Calculated properties

Compound & Space group & System & Functional & V/N [A^3/atom] & experimental value \\
\hline
trigonal TiHfSe2Te2 & P3m1 & - & r2SCAN+D3(BJ) & 26.2 & - \\
HfTiGe2Si2 & F222 & -2.4% biaxial strain in the (001) plane & PBEsol & 15.0 & - \\
TiNi4Al & F-43m & -1.6% biaxial strain in the (001) plane & r2SCAN & 11.8 & - \\
rhombohedral Ti2Zr2HfN5 & R3m & -0.75% biaxial strain in the (0001) plane & MACE-MPA-0 (machine-learned potential) & 11.0 & - \\
tetragonal TiHfO4 & P4/mmm & - & PBEsol+U & 10.0 & - \\
tetragonal ZrS2 & P42/nmc & - & PBE & 20.9 & - \\
cubic SrTiO3 & Pm-3m & - & RPBE & 12.6 & volume 11.91 Å³/atom (diffraction) \\
trigonal Au2LiNaTe2 & P-3m1 & - & PBE & 25.7 & - \\
trigonal Zn2SSe & P3m1 & at 2 GPa & Stillinger-Weber (force field) & 20.8 & - \\
monoclinic ZnCu7 & P2/m & -3% uniaxial strain along [100] & GFN1-xTB (tight binding) & 14.5 & - \\
monoclinic PtHfSe4 & C2/m & - & r2SCAN+D3(BJ) & 23.7 & - \\
TiAs & Fm-3m & -4.5% biaxial strain in the (001) plane & optB88-vdW & 16.3 & - \\
antiperovskite SnCa3O & - & - & r2SCAN & 22.5 & volume 22.59 Å³/atom (diffraction) \\
BaSrZr2O6 & Fm-3m & - & MACE-MPA-0+D3(BJ) (machine-learned potential) & 14.9 & - \\
tetragonal SiGeO4 & I41md & -1% uniaxial strain along [001] & rigid-ion Morse (force field) & 8.9 & - \\
rhombohedral ZnMgO2 & R-3m & - & PBEsol & 9.5 & - \\
trigonal Bi5SbTe6 & P3m1 & -0.75% biaxial strain in the (0001) plane & GFN1-xTB (tight binding) & 30.1 & - \\
Cu & - & - & PBEsol & 11.2 & volume 11.60 Å³/atom (diffraction) \\
tetragonal AlCrSm2O6 & P4/mmm & at 4.5 GPa & PET-OMat-S (machine-learned potential) & 10.8 & - \\
orthorhombic VTaTi2ZrN5 & Imm2 & -4.5% uniaxial strain along [001] & PBE & 10.1 & - \\
trigonal CoFe2MnGe2 & P3m1 & - & SevenNet-l3i5 (machine-learned potential) & 11.9 & - \\
K4ZnAs2 & C2221 & - & PET-OMat-S (machine-learned potential) & 34.8 & K4ZnAs2 (R-3m): volume 36.67 Å³/atom (293 K, diffraction) \\
orthorhombic PbHfSr2O6 & Amm2 & - & MACE-MPA-0 (machine-learned potential) & 15.1 & - \\
monoclinic BiNaO2 & C2/c & -0.75% uniaxial strain along [001] & PBE & 16.0 & unstrained BiNaO2 (C2/c): volume 15.60 Å³/atom (diffraction) \\
rhombohedral Ga3InO6 & R3 & -1.6% biaxial strain in the (0001) plane & PBEsol & 10.2 & - \\
rhombohedral InAl3N4 & R-3m & at 20 GPa & PBEsol & 8.7 & - \\
LiBiF4 & R-3m & - & PBE+D3 & 14.1 & LiBiF4 (I41/a): volume 13.25 Å³/atom (diffraction) \\
L12-ordered PdFe3 & - & at 3 GPa, started as P4/mmm & MACE-MPA-0 (machine-learned potential) & 12.7 & PdFe3 (Pm-3m) at ambient pressure: volume 13.91 Å³/atom (diffraction) \\
VAl3O6 & R3 & +1% biaxial strain in the (0001) plane & PBE & 9.3 & - \\
tetragonal Fe4DyC4 & P42/n & - & PBE & 9.7 & - \\
ScSbSe3 & Pnma & - & PBE+D3(BJ) & 23.2 & - \\
rhombohedral ZnCdTe2 & R3m & - & Stillinger-Weber (force field) & 31.0 & - \\